| Formula | Space group | System | expt. | Theory | Remark | Result |
|---|---|---|---|---|---|---|
| full-Heusler Ni2HfSn | Fm-3m | - | a = 6.237 Å (AlCu2Mn type, powder) | HSEsol | - | unit cell dimension a 6.172 Å |
| orthorhombic BaCuDy2O5 | Pnma, #62 | - | a = 12.206, b = 5.673, c = 7.136 Å (diffraction, on the paper's own axes) | HSE06+D3 | - | unit cell dimension a 12.020 Å; b 5.596 Å; c lattice constant 7.044 Å |
| YAu3 | Pmmn | - | - | HSEsol | - | volume 19 Å^3/atom |
| rock-salt IK | - | structure relaxed with r2SCAN+rVV10 | band gap = 6.2 eV (rocksalt) | G0W0 from r2SCAN, plus r2SCAN's shift by spin-orbit coupling | - | calculated minimum direct band gap 6.27 eV |
| half-Heusler PtSnTi | F-43m, #216 | - | - | RPBE | - | calculated minimum direct band gap 1.41 eV |
| XA-type CoFe2Si | - | - | - | PBE+D3 | - | formation energy from the elements -0.4 eV per atom |
| 1T-PdTe2 | - | - | formation enthalpy = -75.75 kJ/mol (298.15 K, solution calorimetry) | r2SCAN-L | - | formation energy from the elements -0.3 eV per atom |
| orthorhombic perovskite O3SrZr | Pnma, #62 | - | volume = 13.79 Å³/atom (diffraction) | r2SCAN+D4 | - | volume 14 Å^3/atom |
| trigonal BaCu2GeS4 | P3_121, #152 | - | - | optB88-vdW | - | formation energy from the elements -0.9 eV per atom |
| orthorhombic B3Ba5FO9 | Pnma, #62 | - | volume = 16.12 Å³/atom (293 K, diffraction) | HSE06 hybrid DFT | - | volume 16 Å^3/atom |
| face-centered cubic Pb | - | - | shear modulus = 5.4 GPa (polycrystal, rolled), Young's modulus = 16 GPa (thin rod), Poisson's ratio = 0.44 (cast), C11 = 50 GPa (298 K, rounded, listed as longitudinal stiffness), C12 = 42 GPa (cubic, single crystal, 298 K, adiabatic) | vdW-DF3-opt2 | - | effective isotropic shear modulus μ 12.0 GPa; tensile modulus (isotropic) 33.1 GPa; effective isotropic Poisson ratio 0.374; second-order elastic constant C11 51.9 GPa; second-order elastic constant C12 39.8 GPa; second-order elastic constant C13 39.8 GPa |
| orthorhombic Cs2HgSe8Sn3 | P2_12_12_1, #19 | - | - | HSEsol | - | formation energy from the elements -0.7 eV per atom |
| Ba3Cr2O8 | R-3m | - | volume = 15.68 Å³/atom (296 K, diffraction) | DFT (PBEsol) | - | volume 15 Å^3/atom |
| rock-salt AgCl | Fm-3m, #225 | - | shear modulus = 8.1 GPa (rocksalt), Young's modulus = 20 GPa, Poisson's ratio = 0.41 (cerargyrite), C11 = 60 GPa (NaCl structure), C12 = 36 GPa (NaCl structure) | optB86b-vdW | - | effective isotropic shear modulus μ 7.74 GPa; tensile modulus (isotropic) 22.1 GPa; effective isotropic Poisson ratio 0.428; second-order elastic constant C11 72.8 GPa; second-order elastic constant C12 40.4 GPa; second-order elastic constant C13 40.4 GPa |
| T′-phase CuNd2O4 | - | - | volume = 13.53 Å³/atom (diffraction) | r2SCAN meta-GGA | - | volume 14 Å^3/atom |
| FeB-type HfSi | - | - | formation enthalpy = -34 kcal/mol (298 K, listed as formation energy) | HSE06 hybrid DFT | - | formation energy from the elements -0.9 eV per atom |
| antifluorite K2Se | Fm-3m | - | volume = 37.69 Å³/atom (diffraction) | r2SCANh | - | volume 38 Å^3/atom |
| Cs2NaBiCl6 | Fm-3m | - | a = 10.839 Å (cubic double perovskite, single crystal, 300 K, X-ray diffraction) | r2SCAN+D3 | - | unit cell dimension a 10.795 Å |
| orthorhombic Ba4O10Ru3 | Cmce, #64 | - | - | DFT-LDA | - | formation energy from the elements -2.3 eV per atom |
| tetragonal BiBrO | P4/nmm, #129 | - | - | revPBE+D3 | the highest of several in any direction | Γ-point LO phonon wavenumber 504 1/cm |
| cubic B6La | Pm-3m, #221 | - | C44 = 90.1 GPa (single crystal, 300 K, sound velocity) | DFT-LDA | - | second-order elastic constant C33 510 GPa; second-order elastic constant C44 98.4 GPa; second-order elastic constant C66 98.4 GPa |
| orthorhombic CsErTe3Zn | Cmcm, #63 | - | volume = 35.01 Å³/atom (153 K, diffraction) | BEEF-vdW | - | volume 38 Å^3/atom |
| tetragonal spinel Mn3O4 | - | - | bulk modulus = 137 GPa (hausmannite, powder, isothermal, K' assumed 4, diamond anvil cell XRD) | optB86b-vdW, under hydrostatic pressure | - | bulk modulus B0 127 GPa |
| HfAg | P4/nmm | - | - | PET-MAD (a learned potential that was trained on r2SCAN), at its own relaxed structure and not DFT's | - | formation energy from the elements -0.1 eV per atom |
| C54 Si2Ti | - | - | formation enthalpy = -42.9 kcal/mol (298 K) | LAK | - | formation energy from the elements -0.4 eV per atom |
| monoclinic Cl4Zr | P2/c, #13 | - | volume = 27.82 Å³/atom (diffraction) | r2SCAN-L | - | volume 29 Å^3/atom |
| orthorhombic BrOTi | Pmmn, #59 | - | - | vdW-DF2 | - | Ti spin magnetic moment ms 0.64 μB |
| orthorhombic K3S4Sb | Cmc2_1, #36 | - | - | r2SCAN+D4 | - | formation energy from the elements -1.1 eV per atom |
| orthorhombic Al2H2O6Si | Pnma, #62 | - | - | r2SCAN meta-GGA | - | energy of cohesion 5.65 eV per atom |
| monoclinic CrO4Pb | P2_1/c, #14 | using the r²SCAN-relaxed structure | band gap = 2.3 eV | r2SCAN0 | - | calculated minimum direct band gap 3.83 eV |
| wurtzite AgI | - | - | bulk modulus = 24 GPa (B4, 295 K) | r2SCAN+D4 | - | bulk modulus B0 31 GPa |
| tetragonal Ge3Nb5 | - | - | - | r2SCAN+D3 | - | volume 16 Å^3/atom |